Calculated properties

- VOF [P4₁2₁2, no. 92], transition: Curie: r²SCAN+rVV10 fit to orders paramagnetic Curie temperature θ_p by total-energy mapping of magnetic orders 291 K, spin-wave bandwidth (total-energy mapping method) 127 meV, spin-wave stiffness constant from a fit to the energies of magnetic configurations 134 meV Å² [expt.: VOF (rutile, P42/mnm): Curie-Weiss temperature = -10 K]
- KLaTe₄ [P4/nbm, no. 125]: r2SCAN V/N 36.6 Å^3/atom
- half-Heusler HfPdSn [F-43m]: r2SCAN V/N 21.0 Å^3/atom [expt.: volume = 20.83 Å³/atom (diffraction)]
- CsTaF₆ [R3̄, no. 148]: HSE06 computed lowest direct bandgap 8.70 eV
- TlAg₃Te₂ [P6̄, no. 174]: PBE formation energy from the elements -0.11 eV atom⁻¹
- PbCuF8 [C2/m]: r2SCAN V/N 13.5 Å^3/atom
- Ba₃Bi₃CrO₃ [P6₃/mmc, no. 194]: r2SCAN total magnetic moment per atom 0.00 μB per atom
- NaAl3Sb2Se2 [P-4m2]: HSE06 computed lowest direct bandgap 1.51 eV
- TiIrP [Pnma, no. 62], NSP calculation: r2SCAN crystal density 10.84 g cm⁻³, cohesive energy E_c 6.20 eV atom⁻¹, electronic density of states at the Fermi level N(E_F) 0.196 per eV per atom
- Rb₃Au₃Sb₂ [R3̄m, no. 166]: r2SCAN total magnetic moment per atom 0.00 μB per atom
- TaReGe [Pnma, no. 62]: PBE formation energy from the elements -0.09 eV atom⁻¹
- SrCaAg₂P₂ [P6₃/mmc, no. 194]: HSE06 formation energy from the elements -0.80 eV atom⁻¹